First-principles data

* tetragonal NaAlGe [P4/nmm]: DFT-r2SCAN shear modulus 27 GPa, Young's modulus 66 GPa
* spinel Y2CdSe4: r2SCAN+rVV10 shear modulus 19 GPa, Young's modulus 51 GPa
* CeOs4B4 [P42/nmc]: DFT-r2SCAN shear modulus 126 GPa, Young's modulus 330 GPa
* AlU3O6(OH)6 [R-3]: r2SCAN+U shear modulus 39.3 GPa, Young's modulus 91 GPa
* hexagonal TmPt2Sn [P6_3/mmc]: DFT-PBE shear modulus 48.7 GPa, Young's modulus 130 GPa
* monoclinic RuP4, ISPIN = 1: DFT-r2SCAN shear modulus 115 GPa, Young's modulus 277 GPa
* brucite Mg(OH)2 [P-3m1]: r2SCAN+rVV10 shear modulus 46 GPa, Young's modulus 109 GPa; vs experimental value: shear modulus = 35.8 GPa (Brillouin elastic constants)
* K4CdP2 [R-3m]: DFT-r2SCAN shear modulus 9 GPa, Young's modulus 22 GPa
* CaZnSn [P63mc]: r2SCAN+rVV10 shear modulus 44 GPa, Young's modulus 104 GPa
* tetragonal ScPt4AgGe [P4/mmm], ISPIN = 1: DFT-r2SCAN shear modulus 62 GPa, Young's modulus 167 GPa
* monoclinic Cs3Ag4C16Cl7 [Pm]: r2SCAN+rVV10 shear modulus 36 GPa, Young's modulus 90 GPa
* tetragonal Cr2SiO6 [P4_2/mnm]: DFT-r2SCAN shear modulus 148 GPa, Young's modulus 376 GPa